Compound	Space group	System	experiment	Theory	Remark	Theoretical maximum bandgap in the neighbourhood of the Fermi energy [eV]	Theoretical gap between the highest occupied and lowest unoccupied levels [eV]
Pb₄Sn₃Te₇	P1̄	-	-	TPSSh	-	0.533	0.533
Cd₃MgSe₃Te	P3m1	-	-	revTPSS	-	0.539	0.539
GeInS₄Y	P2₁	neutral V_In defect, 28-atom simulation cell	-	HSE06 hybrid DFT	-	1.880	0.000
CrI₃	-	Mn_Cr defect in a sheet, 1/8 substitution	-	BLYP	-	0.799	0.000
scheelite-type CaMoO₄	-	Ge_O defect, 1/16 substitution	undoped CaMoO4 (tetragonal scheelite, I41/a): band gap = 3.79 eV (powder, UV-vis diffuse reflectance)	v2-sregTM	-	1.624	0.766
MgZn5S2Se4	Cm	neutral Zn vacancy (site 1 of 5), 24-atom cell	-	vdW-DF2	doubtful: the moment doesn't fit the electron count, so bands are partly filled on this k-mesh	1.741	0.000
Al₂In₅Sb₇	Cm	-	-	HSE06 hybrid DFT	-	0.708	0.708
O₆PbSrTe	P312	neutral V_O defect, 27-atom simulation cell	-	DSH+SOC	-	4.075	4.075
Al₂AsB₃P₄	R3m	Ge_P defect (next to 3 B), 1/16 substitution	-	rev-vdW-DF2	-	0.488	0.000
Li2SrTa2O7	I4/mmm	S substituting for O (5-fold site), 1 in 14	undoped Li2SrTa2O7 (I4/mmm): band gap = 3.9 eV (powder, diffuse reflectance)	DD-RSH-CAM	-	4.077	4.077
As₆Ga₇Sb	I4̄m2	neutral V_Ga defect (site 4 of 4), 28-atom simulation cell	-	HSE06 hybrid DFT	-	0.822	0.000
AlB2P3	P63mc	-	-	DD-r2SCANH	-	0.952	0.952